DFT results

compound  symmetry  case  functional  remark  result  observed
orthorhombic GeV3C3Sn  #38  -  HSE  -  density of electronic states g(E) within roughly 0.2 eV on either side of the Fermi level 0.297 states/eV per atom  -
Hf2CSb  R-3m  -  GGA-PBEsol  -  density of electronic states g(E) within roughly 0.2 eV on either side of the Fermi level 0.524 states/eV per atom; average vF 5.481 10⁵ m/s; Voigt–Reuss–Hill shear modulus 49.43 GPa; Hill-averaged Young's modulus 133.4 GPa; elastic modulus C11 207.8 GPa; elastic modulus C12 117.5 GPa  -
RuPt  P4/mmm  +6.75% shear strain between [100] and [001]  vdW-DF-cx  without LO-TO splitting  maximum zone-center phonon frequency (no LO-TO splitting) 235 1/cm  -
RbH2I  Pmmn  -  SevenNet-0+D3(BJ) (machine-learned potential)  doubtful: it relaxed to a cell whose proportions differ from the given one's by over 8%  E_form -0.86 eV per atom  -
Cs2Ag2SiC3  Pmm2  -  r²SCAN  -  average distance between each Si atom and its closest neighbour 1.651 Å  -
stannite Cu2CdSnSe4  I-42m  -  GGA-PBEsol  -  frequency of the lowest Γ-point optical mode (negative values denote imaginary frequencies) 45.44 1/cm  -
triclinic Zn2HgCd3Se6  #1  -  Stillinger-Weber (force field)  -  aggregate shear-wave velocity VS 2.136 km/s; Debye temperature ΘD from the average sound velocity 239.4 K  -
hexagonal Fe3SnGe2  #191  -1.5% axial strain in the [11-20] direction  HSE  -  average volume per atom 16.5 Å3/atom  -
bcc aluminum  -  -  PET-MAD-S 1.6 (machine-learned potential)  -  average volume per atom 16.2 Å3/atom  Al (Fm-3m): volume 16.41 Å³/atom (diffraction)
rhombohedral GeAs2Te4  #166  (0001)-plane biaxial strain: -1.2%  GW (G0W0@r2SCAN)  -  calculated Eg^dir 0.545 eV  -
tetragonal CuAuMg4  #97  -  r²SCAN  -  density of electronic states g(E) within roughly 0.2 eV on either side of the Fermi level 0.324 states/eV per atom; ħω_p (directional average) 6.880 eV; bare in-plane plasma frequency ωp,ab 7.086 eV; free-carrier plasma energy in the c direction 6.449 eV; ρ0λ averaged over transport directions 11.07 10⁻¹⁶ Ω m²; ab-plane ρ × λ 10.64 10⁻¹⁶ Ω m²  -
orthorhombic CsAsO3  #59  -  HSE  -  calculated band gap Eg 4.70 eV  -
cubic Ag5Sr  #216  -  HISS  -  calculated band gap Eg 0.00 eV  -
orthorhombic Sr4SSe3  #47  -  MACE-MPA-0 (machine-learned potential)  -  average volume per atom 30.4 Å3/atom  -
monoclinic Al3CuNi2  #10  -  r²SCAN  -  calculated band gap Eg 0.00 eV  -
tetragonal Fe2CrCSn  #123  -  GGA-PBEsol  -  density of electronic states g(E) within roughly 0.2 eV on either side of the Fermi level 0.913 states/eV per atom; DOS spin polarization near EF -10.29 %; Voigt–Reuss–Hill shear modulus 114.5 GPa; Hill-averaged Young's modulus 287.9 GPa; elastic modulus C11 364.1 GPa; elastic modulus C12 71.29 GPa  -
α-boron  -  under an applied pressure of 5 GPa  r²SCAN  -  change in cell volume -2.211 %  -
ScAlN2  R-3m  at 12 GPa  GGA-PBEsol  without LO-TO splitting  maximum zone-center phonon frequency (no LO-TO splitting) 720 1/cm  -
Sr3NF3  Pm-3m  -  LDA  -  calculated Eg^dir 0.980 eV  -
rhombohedral Al2B  #166  -  r²SCAN  -  density 2.856 g cm⁻³; mean nearest-neighbor separation 2.285 Å; unit-cell parameter a 2.957 Å; cell length c 29.85 Å; average first-shell bond length around the Al site 2.711 Å  -
Y4ScAlN6  C2/m  -  r²SCAN  -  E_form -1.74 eV per atom  -
hexagonal Ru5Ta  #189  -  GGA-PBEsol  -  average volume per atom 14.0 Å3/atom  -
rhombohedral Pt3SSe5  #146  -  optB88-vdW  -  E_form -0.39 eV per atom  -
monoclinic Pt2NbGe3  #6  -  GGA-PBEsol  -  E_form -0.40 eV per atom  -